First-principles data

B3 BeSe, (111)-plane biaxial strain: +1.2%
functional: GW (G0W0 from HSE06)
theoretical band gap: 4.12 eV
experiment: unstrained BeSe (adamantine, F-43m): band gap = 4.3 eV (300 K)

AsRhTi (#216), [111] axis strained uniaxially by -1%
functional: evGW@r2SCAN
theoretical band gap: 1.32 eV

Ba₂F₂Se (#139)
functional: GLLB-SC
theoretical band gap: 5.56 eV

La6As2SbBi3 (C2/m), at 3 GPa
functional: optB88-vdW
theoretical band gap: 0.00 eV

Al₃Ge₃Nb₂Ni₄ (#139), at 5 GPa
functional: optB88-vdW
theoretical band gap: 0.00 eV

GaNbPd (#42)
functional: HISS
theoretical band gap: 0.00 eV

chalcopyrite AlCuTe₂
functional: DFT-HSE06
theoretical band gap: 2.23 eV
experiment: band gap = 2.06 eV

CaO (P63/mmc), +1.5% biaxial strain in the (0001) plane
functional: r2SCAN+D4
theoretical band gap: 3.59 eV
experiment: unstrained CaO (Fm-3m): band gap = 7.0 eV

Lu₂N (#164), same cell size and shape as Y₂N
functional: DFT-r2SCAN
theoretical band gap: 0.00 eV

zinc-blende GaN
functional: DFT-HSE06
theoretical band gap: 3.04 eV
experiment: band gap = 3.3 eV (cubic)

VAu5 (P2/m)
functional: DFT-HSE06
theoretical band gap: 0.00 eV

HfScZr₃ (#8), (001)-plane biaxial strain: +2.4%
functional: DFT-HSE06
theoretical band gap: 0.00 eV

Pb₆STe₅ (#164)
functional: DFT-PBEsol
theoretical band gap: 0.51 eV

CaCu (#63)
functional: r2SCAN-L
theoretical band gap: 0.00 eV

CdHfO₃ (#161)
functional: DD-r2SCANH
theoretical band gap: 4.93 eV

Ca₄F₄STe (#12), same cell size and shape as Ca₄SeSF₄
functional: MS1
theoretical band gap: 2.75 eV

ZnSiN2 (I-42d), +2% biaxial strain in the (110) plane
functional: DFT-HSE06
theoretical band gap: 4.48 eV

AgGaO₈Se₂ (#12), under biaxial strain of -3% in the (001) plane, other dimensions fixed
functional: DFT-HSE06
theoretical band gap: 3.26 eV

AlO₃Sc (#11), (100)-plane biaxial strain: -3%
functional: SCAN0
theoretical band gap: 7.91 eV

Al5C3N (P63mc), +3% biaxial strain in the (10-10) plane, other dimensions held
functional: DFT-HSE06
theoretical band gap: 1.44 eV
experiment: unstrained Al5C3N (alloy, P63/mmc): band gap = 2.2 eV

ordered In₀.₂Al₀.₈P₀.₈Sb₀.₂ (#160), ε = +3% along [112̄0], all other strain components zero
functional: r2SCAN+D3(BJ)-ATM+SOC
theoretical band gap: 0.40 eV

AlN₃Zr₂ (#71)
functional: DFT-HSE06
theoretical band gap: 0.00 eV

AlIrLiTa (#216), (001)-plane biaxial strain: +4.5%
functional: DFT-HSE06
theoretical band gap: 0.76 eV

BaGa₃La₂ (#123)
functional: OFR2
remark: doubtful: the cell isn't fully relaxed
theoretical band gap: 0.00 eV